[DFT (PBEsol)] RbCdIrI4Cl2 [C2]: ε∞ (isotropic average) = 4.343, long-wavelength refractive index n∞ averaged over polarisation directions = 2.084
[DD-RSH-CAM] RbO [Cmce, no. 64]: calculated E_gap = 6.20 eV
[DFT (PBEsol)] ordered Mg0.75Zn0.25Se [Cmmm, no. 65]: bulk modulus = 68 GPa
[hybrid DFT (HSE06)] SrBrI [P4/nmm, no. 129]: calculated E_gap = 4.75 eV; vs expt.: SrBrI (Pnma): optical gap = 5.7 eV (78 K)
[DFT (LDA)] ordered TiS0.5Se1.5 [Pm, no. 6], +3% [100] uniaxial strain: D(E) averaged from about 0.2 eV below to about 0.2 eV above EF = 0.267 states/eV per atom
[DFT (PBEsol)] Ta2ZrV2N5 [P3m1, no. 156]: D(E) averaged from about 0.2 eV below to about 0.2 eV above EF = 0.252 states/eV per atom, VRH shear modulus G = 218.8 GPa, modulus of elasticity (Hill average) = 534.9 GPa, single-crystal elastic constant C11 = 585.4 GPa, single-crystal elastic constant C12 = 188.3 GPa, single-crystal elastic constant C13 = 135.4 GPa
[DFT (r2SCAN)] K2CdThTe3S [Pm, no. 6]: static relative permittivity = 10.8
[MACE-MPA-0 (machine-learned potential)] CdZn2WAs4 [I-42m, no. 121]: formation energy per atom = 0.07 eV atom⁻¹
[SevenNet-l3i5 (machine-learned potential)] HfNbW2N4 [P3m1, no. 156]: volume per atom = 10.9 Å^3/atom
[vdW-DF3-opt2] ordered ZrTaSe0.75S0.25 [I4mm, no. 107]: D(E) averaged from about 0.4 eV below to about 0.4 eV above EF = 0.540 states/eV per atom
[DFT (LDA)] Na2TlPS4 [I-42m] (remark: doubtful): reciprocal of the direction-averaged inverse hole effective mass = 0.734 m₀
[r²SCAN+D3(BJ)] alpha-TeO2: softest optical mode frequency at q = 0 (negative if unstable) = 57.98 cm^-1, ε∞ (isotropic average) = 5.122, long-wavelength refractive index n∞ averaged over polarisation directions = 2.263, linear birefringence (e-ray index minus o-ray index) = 0.147; vs expt.: electronic permittivity = 5.38 (alpha, tetragonal paratellurite, single crystal, along c, 300 K, FT-IR reflectance), refractive index = 2.26 (at 633 nm), size of the birefringence = 0.16 (paratellurite, single crystal, at 589 nm)
[DFT (r2SCAN)] ScPtRhZn [I-4m2, no. 119]: D(E) averaged from about 0.2 eV below to about 0.2 eV above EF = 0.434 states/eV per atom, mean Fermi velocity ⟨vF⟩ = 4.185 10⁵ m/s
[hybrid DFT (HSE06)] Hg2PCl2 [C2/m]: calculated direct band gap = 3.155 eV
[DFT (PBEsol)] In2AlAs2Sb [I-4m2], at 1.5 GPa: volume per atom = 27.5 Å^3/atom
[MACE-MPA-0 (machine-learned potential)] RbKAuP [Ama2] (remark: doubtful: it relaxed to a cell whose proportions differ from the given one's by over 8%): volume per atom = 31.0 Å^3/atom
[DFT (r2SCAN)] Ta4Ni5Ir3 [C2/m]: formation energy per atom = -0.33 eV atom⁻¹
[DFT (PBEsol)] CaB2C2 [Pnnm, no. 58]: formation energy per atom = -0.23 eV atom⁻¹
[hybrid DFT (HSE06)] ZnSiO3 [Pm-3m, no. 221]: calculated direct band gap = 2.369 eV
[LAK] Cu2HfAs2 [P-3m1]: calculated E_gap = 0.00 eV
[PET-MAD-S 1.6 (machine-learned potential)] ZnCdSeTe [R3m]: Γ-point frequency of the computational cell's topmost phonon branch = 186.3 cm^-1
[DFT (PBEsol)] TaIrRhZn [I-4m2, no. 119]: θD^el = 345.9 K
[DFT (r2SCAN)] ordered In0.25Ga0.75Sb [P-43m, no. 215] (remark: without LO-TO splitting): highest phonon wavenumber at q = 0 (without LO–TO splitting) = 209 cm^-1
[GW (G₀W₀@HSE06)] CaTe [P6_3/mmc, no. 194], pressure 1.5 GPa, wurtzite (B4) input structure: calculated direct band gap = 3.958 eV